DFT results

Task: estimate the HISS+SOC result for stannite CZGSe.
Answer: calculated smallest direct gap 1.318 eV
In the lab, Cu2ZnGeSe4 (I-4) shows a band gap of 1.38 eV (powder, diffuse reflectance).

Task: estimate the GW (G0W0 from r²SCAN) result for Pb2Zn3S5 (space group R3m) (at 6 GPa).
Answer: calculated smallest direct gap 1.560 eV

Task: estimate the r2SCAN result for PbGe4S2Te3 (space group Cm).
Answer: calculated smallest direct gap 0.422 eV

Q: What does DSH+SOC give for gamma-tellurium dioxide (space group P2₁2₁2₁, orthorhombic)?
A: The calculated smallest direct gap is 5.430 eV and the median energy of the optical transitions is 8.888 eV.
Experiment gives TeO2 (alpha-TeO2 (paratellurite), P41212) a smallest direct gap of 3.79 eV (powder, diffuse reflectance spectroscopy).

Q: What does HSE06 give for GaAl4N2P3 (space group I-4m2) (+1% uniaxial strain along [001])?
A: The calculated smallest direct gap is 0.542 eV, the energy relative to the unstrained cell is 0.481 meV/atom and the uniaxial stress, positive in tension is 0.944 GPa.

Task: estimate the HSE06 result for ZrCdSi₂O₇ (space group C2, monoclinic).
Answer: calculated smallest direct gap 5.650 eV and median energy of the optical transitions 12.20 eV

Task: estimate the r²SCAN+D3(BJ) result for Al₄Ga₄Te₃SeS₄ (space group P3m1, trigonal) (-4.5% [112̄0] uniaxial strain).
Answer: calculated smallest direct gap 0.674 eV

Q: What does HSE06+D3(BJ) give for C₂H₆N₁₀O₂ (space group P1̄, triclinic) (under 6 GPa pressure)?
A: The calculated smallest direct gap is 4.381 eV.

Q: What does HSE06 give for ordered GeSe₀.₂₅Te₀.₇₅ (space group Pm, monoclinic) (under 6 GPa pressure)?
A: The calculated smallest direct gap is 0.305 eV.

Task: estimate the rVV10 result for C₂₂H₁₉NOSe (space group P1, triclinic) (under 1 GPa pressure).
Answer: calculated smallest direct gap 1.929 eV

Q: What does r²SCAN+rVV10+SOC give for CuCsF₆ (space group R3̄, rhombohedral) (using the CsAuF₆ cell parameters)?
A: The calculated smallest direct gap is 1.353 eV.

Q: What does HSE06 give for Ga₃AlSb₂As₂ (space group R3m, rhombohedral)?
A: The calculated smallest direct gap is 0.410 eV.

Task: estimate the HSE06+D3 result for B2ClBr5 (space group Pm) (at 4 GPa).
Answer: calculated smallest direct gap 4.740 eV

Q: What does r²SCAN+D3(BJ) give for C₁₀H₆Cl₂N₂O₄ (space group P1̄, triclinic)?
A: The calculated smallest direct gap is 1.585 eV.

Q: What does sX-LDA give for Be₂Si₂P₃Sb (space group C2, monoclinic) (using the Be₂Si₂P₃As cell parameters)?
A: The calculated smallest direct gap is 0.960 eV.

Task: estimate the PBEsol result for rubidium orthosilicate (space group P1̄, triclinic) (-3% [100] uniaxial strain).
Answer: calculated smallest direct gap 2.886 eV